Zn3Cd2In2S8 [F222], -1.2% biaxial strain in the (001) plane; HSE06 hybrid DFT; volume 23.2 Å³ per atom
Hg4MgSTe4 [Imm2, no. 44]; SOGGA11; formation energy -0.41 eV per atom
PbSrTeO6 [P312, no. 149]; DFT-LDA (remark: doubtful: it includes the strain energy of another functional's geometry); formation energy -1.86 eV per atom
GaHg2CuTe2SeS [P1, no. 1]; DFT (PBEsol); formation energy -0.25 eV per atom
Sc2Sr3O5Te [P4/mmm, no. 123]; DFT (PBEsol) (remark: doubtful); hole mass (harmonic mean over directions) 0.634 m_e
InVF3 [Pm-3m, no. 221], -3% (111) biaxial strain; PBE0; highest zone-centre vibration of the computed cell 505.0 cm⁻¹; largest spin moment on one atom 2.432 μB; energy relative to the unstrained cell 7.582 meV/atom; mean in-plane stress, positive in tension -2.766 GPa
AlGa6AsSb6 [Imm2, no. 44], under uniaxial strain of -1% in the [100] direction; SG4; volume 27.4 Å³ per atom
NbTa2Si [Ama2, no. 40]; PET-OMat-S (machine-learned potential); volume 16.9 Å³ per atom
Sr2SnPbSi [Pm], +1.2% biaxial strain in the (010) plane; DFT (PBEsol) (remark: without LO-TO splitting); highest zone-center phonon frequency 276 cm⁻¹
TiVSiC3 [P3m1, no. 156]; BEEF-vdW; density of states within about 0.2 eV of the Fermi level 0.452 states/eV per atom
HgMg3O4 [Pmm2, no. 25]; r2SCAN meta-GGA; formation energy -2.17 eV per atom
Co4RhZr [F-43m, no. 216]; r2SCAN meta-GGA; lowest optical phonon at the zone centre (negative if imaginary) 135.6 cm⁻¹
ZnAu3 [I4/mmm, no. 139]; r2SCAN meta-GGA; formation energy -0.12 eV per atom
Ga2ZnGeO6 [P-3m1, no. 164]; rVV10; volume 11.6 Å³ per atom
CdLi2F6 [Fm-3m, no. 225]; PET-MAD-S 1.6 (machine-learned potential); lowest optical phonon at the zone centre (negative if imaginary) -230.0 cm⁻¹
beta-TeO3; LAK; volume 11.6 Å³ per atom [experimental value: volume = 11.27 Å³/atom (diffraction)]
Pd2ScAg2 [C2/m, no. 12]; PET-MAD-S 1.6 (machine-learned potential); shear modulus (Hill average) 41.22 GPa; Young's modulus (Hill average) 110.3 GPa; Poisson's ratio (Hill average) 0.338; longitudinal speed of sound in a polycrystal 4.234 km/s; transverse speed of sound in a polycrystal 2.094 km/s; elastic Debye temperature 273.6 K
rutile HfO2; r2SCAN meta-GGA; lattice constant a 4.838 Å; lattice constant c 3.220 Å; density 9.274 g/cm³; mean distance to the nearest neighbour 2.087 Å; mean distance from Hf to its 6 nearest neighbours 2.090 Å [experimental value: HfO2 (tetragonal, P42/nmc): density = 10 g/cm³]
Ir2Si [P-62m, no. 189]; rMS-RPBEl; formation energy -0.28 eV per atom
ZrHfAsP [R3m, no. 160]; r2SCAN meta-GGA; volume 19.1 Å³ per atom
Al3Ga2InN6 [P3m1, no. 156]; optB88-vdW; formation energy -1.02 eV per atom
ZnTiSc2N [P4/mmm, no. 123]; r2SCAN meta-GGA; volume 15.7 Å³ per atom
Cu2GaGe3 [P-4m2]; r2SCAN+rVV10; density of states within about 0.2 eV of the Fermi level 0.241 states/eV per atom
SrZnO2 [Cmcm], on the lattice of BaZnO2; B1WC; computed smallest direct gap 2.886 eV [experimental value: SrZnO2 (Pnma): band gap = 3.95 eV (nanostructure, optical absorption edge)]
Co2YCaGe2 [P-3m1, no. 164]; r2SCAN meta-GGA (remark: doubtful: it relaxed to a cell whose proportions differ from the given one's by over 8%); density of states within about 0.2 eV of the Fermi level 0.877 states/eV per atom; shear modulus (Hill average) 30.87 GPa; Young's modulus (Hill average) 82.83 GPa; elastic constant C11 158.2 GPa; elastic constant C12 101.6 GPa; elastic constant C13 64.01 GPa
AlScN2 [R-3m, no. 166]; WC; computed smallest direct gap 2.536 eV
CdAlSbSe [R3m]; DFT (PBEsol); lowest optical phonon at the zone centre (negative if imaginary) 41.31 cm⁻¹
2H-AlAuO2 [P63/mmc, no. 194]; DFT (PBEsol); volume 11.1 Å³ per atom
In2CuAgNi2 [P3m1, no. 156], -2% (11-20) biaxial strain; AM05; density of states within about 0.2 eV of the Fermi level 0.473 states/eV per atom
Al2GaInSb2As2 [Cm, no. 8], under uniaxial strain of +3.6% in the [010] direction; WC; computed smallest direct gap 0.269 eV
TiRu3 [P63/mmc]; r2SCAN meta-GGA; density of states within about 0.2 eV of the Fermi level 1.150 states/eV per atom
Hg2Zn4Se4TeS [Cm, no. 8]; HSE06 hybrid DFT; volume 25.5 Å³ per atom